Formula	Space group	Case	Theory	Cell volume per atom [Å³/atom]	experiment
ordered Sn0.25Ge0.75O2	Immm	under uniaxial strain of +2.4% in the [010] direction	PET-OMAD-S (machine-learned potential)	10.3	-
TiTaSiGe	Pmm2	-	PET-OMat-S (machine-learned potential)	16.2	-
AlTiNbO6	P42nm	+2% uniaxial strain along [110]	DFT (PBEsol)	10.4	-
RhCu5Al2	R-3m	-	rev-vdW-DF2	12.8	-
NbRu3O8	Cmmm	at 2 GPa	DFT (PBE)	10.9	-
ordered Ta0.25Nb0.75N	C2/m	-	r2SCAN meta-GGA	10.8	-
MnNi2Sb	P4/mmm	P4/mmm configuration, 33% heteroatomic pairs	PET-OMat-S (machine-learned potential)	14.4	MnNi2Sb (Fm-3m): volume 13.50 Å³/atom (diffraction)
SnCSi2O8	Pmmm	-	MACE-MPA-0 (machine-learned potential)	8.7	-
BaSrCrO3	Imm2	at 3 GPa	DFT (PBEsol)	15.3	-
TaNbP2O10	Pm	-	DFT (PBE)	13.6	-
ScLaAl2O6	P-3m1	-	r2SCAN meta-GGA	11.8	-
ordered Si0.25Ge1.75Mo	Pm	(001)-plane biaxial strain: -0.5%	PET-OMAD-S (machine-learned potential)	15.1	-
ZnGeN2	P21/c	+2% uniaxial strain along [100]	DFT-LDA	11.7	unstrained ZnGeN2 (Pna21): volume 11.40 Å³/atom (diffraction)
Ge2Sb2Te5	Cm	-	r2SCAN meta-GGA	31.8	-
Ir4Ni2Ge3	Amm2	-	DFT-LDA	13.3	-
Fe2CoNi	P4/mmm	-	DFT-LDA	10.1	-